DFT results

With B3PW91, we obtain for MgCd3S2Te2 in Cm a theoretical bandgap of 2.02 eV.
Calculations on the tetragonal cadmium sulfide (101) surface in P42/mnm (10.7 Å slab) with r2SCAN yield an electron affinity χ of 4.21 eV. In the lab, CdS (P63mc) shows an electron affinity of 4.8 eV (single crystal, photoemission).
Calculations on an isolated sheet of orthorhombic CoTeMoO6 in P21212 (2L) with r²SCAN+rVV10 (remark: not the ground state) yield an ionisation energy of 6.50 eV.
Calculations on orthorhombic CaInCl3 in Cmcm with HSE06 yield a theoretical maximum bandgap in the neighbourhood of the Fermi energy of 4.219 eV and a theoretical HOMO-LUMO gap of 4.219 eV.
Calculations on NbS2H in R3m with LDA yield a volume per atom of 14.2 Å3/atom.
With r2SCAN, we obtain for orthorhombic Cu2SiS2Se in Imm2 (remark: doubtful) a mh* (harmonic average over directions) of 1.100 m₀.
Calculations on orthorhombic HfZr2TiO8 in C222 with CAM-B3LYP yield a theoretical bandgap of 7.79 eV.
With r2SCAN, we obtain for cubic RuPdSb in F-43m a bulk modulus K of 160 GPa.
With HSE06, we obtain for the (101) surface of tetragonal YNbO4 in I41/a (14.0 Å film) (remark: doubtful: the cells may differ in a second way, such as a distortion that only some of them made, so their differences needn't come from the stated change) a theoretical Eg (direct) of 5.485 eV. Experiment gives bulk YNbO4 (C2/c) a band gap of 4.4 eV (transmittance).
With PBEsol, we obtain for the neutral Mo vacancy (VMo) in tetragonal MoCuAl2 in P4/mmm (32-atom simulation cell) (remark: doubtful) a net μ_spin per cell of 1.898 μ_B.
Calculations on a (110)-oriented slab of PbSbO2I (~11 Å thick, indexed on the ordered crystal's axes, outermost I replaced by Br) with PBEsol+D3(BJ) yield a theoretical bandgap of 2.37 eV.
With r²SCAN+D3(BJ), we obtain for the orthorhombic VMo2 (010) surface in Cmcm (19.5 Å slab) an E_surf of 3.65 J/m2.
With LAK, we obtain for the neutral Cs vacancy (VCs) (16-fold site) in rhombohedral Cs4BeP2 in R-3m (28-atom simulation cell) (remark: doubtful) a net μ_spin per cell of 0.250 μ_B and a max. atomic spin moment ms of 0.022 μ_B.
With r²SCAN+rVV10, we obtain for the (11-20) surface of La3Bi2Te in P-3m1 (9.2 Å film) a WF of 3.23 eV.
With SOGGA, we obtain for a neutral C vacancy in Ti3ZnC2 in P63/mmc (48-atom cell) a density of states N(E) averaged over approximately EF ± 0.4 eV of 0.556 states/eV per atom.
Calculations on orthorhombic Ga9Al17PbP18As9 in Imm2 with LDA (remark: doubtful) yield a max. atomic spin moment ms of 0.000 μ_B.
Calculations on a Ta atom occupying a vanadium lattice site (Ta(V)) (10-fold site) in orthorhombic VNi in Pnma (site fraction 1/16) with HSE06 yield a substitution energy of -0.18 eV.
With LDA, we obtain for the tetragonal tantalum nitride (110) surface in I41md (17.4 Å slab) a theoretical bandgap of 0.39 eV. In experiments on bulk TaN (ε, hexagonal, P-62m), the band gap is 0 eV (a metal, no gap).
Calculations on orthorhombic Sr2CaAu in Pnma with PET-OMAD-S (machine-learned potential) yield a bulk modulus K of 22 GPa.
Calculations on rhombohedral ordered Ga0.4Al0.6 in R-3m with HSE06 yield a density of states N(E) averaged over approximately EF ± 0.2 eV of 0.340 states/eV per atom.
With rMS-RPBEl, we obtain for the (10-10) surface of BaMgAu in P-62m (21.0 Å film) a WF of 1.97 eV.
Calculations on the tetragonal BeZnGe2As4 (100) surface in I-42m (5.5 Å slab) with HSE06 (remark: doubtful: it includes the strain energy of another functional's geometry) yield an E_surf of 0.93 J/m2.
With LDA, we obtain for the triclinic BaSn2Te3 (010) surface in P-1 (14.0 Å slab) an ionisation energy of 5.53 eV.
With LDA, we obtain for a Cd atom occupying a Mn lattice site (CdMn) in Heusler MnCo2Si in Fm-3m (x_Cd = 25%) a density of states N(E) averaged over approximately EF ± 0.4 eV of 0.555 states/eV per atom, a spin polarization near the Fermi level of 24.90 %, a net μ_spin per cell of 15 μ_B and a max. atomic spin moment ms of 2.670 μ_B.